We ran AM05 on Sc2CoAlO6 [R3, #146] (remark: doubtful: it includes the strain energy of another functional's geometry) and found that its E_f is -2.7 eV per atom.
When Ta4CdC3 [P6_3/mmc, #194] is calculated with DFT-r2SCAN, the E_f is -0.6 eV per atom.
We ran DFT-r2SCAN on WV2CN2 [I4/mmm, #139] (remark: doubtful: it includes the strain energy of another functional's geometry) and found that its E_f is -0.6 eV per atom.
When PNbO4 [C2/c, #15] is calculated with LAK, the E_f is -2.3 eV per atom.
When Cu2AlGaSe4 [I-4, #82] is calculated with DFT (LDA) (remark: doubtful: it includes the strain energy of another functional's geometry), the E_f is -0.5 eV per atom.
We ran TPSS on Mg2Cd2HgTe5 [Cm, #8] (remark: doubtful: it includes the strain energy of another functional's geometry) and found that its E_f is -0.6 eV per atom.
When MgHgSn2O6 [R3, #146] is calculated with DFT-r2SCAN, the E_f is -1.8 eV per atom.
When C5H4N2O3S2 [P-1, #2] is calculated with r2SCAN+D3(BJ)-ATM, the E_f is -0.4 eV per atom.
When AlIr2Cu21 [P2/m, #10] is calculated with r2SCAN+rVV10 (remark: doubtful: it includes the strain energy of another functional's geometry), the E_f is 0.0 eV per atom.
When SbAl2NAs2 [Imm2, #44] is calculated with DFT-r2SCAN, the E_f is -0.2 eV per atom.
In the lab, YGa (Cmcm) shows a formation enthalpy of -140 kJ/mol (powder, high-temperature direct synthesis calorimetry). We ran DFT-r2SCAN on YGa [Cmcm, #63] and found that its E_f is -0.8 eV per atom.
We ran DFT-HSE06 on Fr2HfCl6 [P-3m1, #164] and found that its E_f is -2.1 eV per atom.
When Rh3Ni5 [I-4m2, #119] is calculated with DFT-r2SCAN (remark: doubtful), the E_f is 0.0 eV per atom.
When Pd3In2 [P-3m1] is calculated with MACE-MPA-0 (machine-learned potential), the E_f is -0.4 eV per atom.
We ran DFT-PBEsol on MoFe3 [Pmmn] and found that its E_f is 0.0 eV per atom.
We ran DFT (LDA) on mercury(II) molybdate [P2/c, #13] and found that its E_f is -1.8 eV per atom.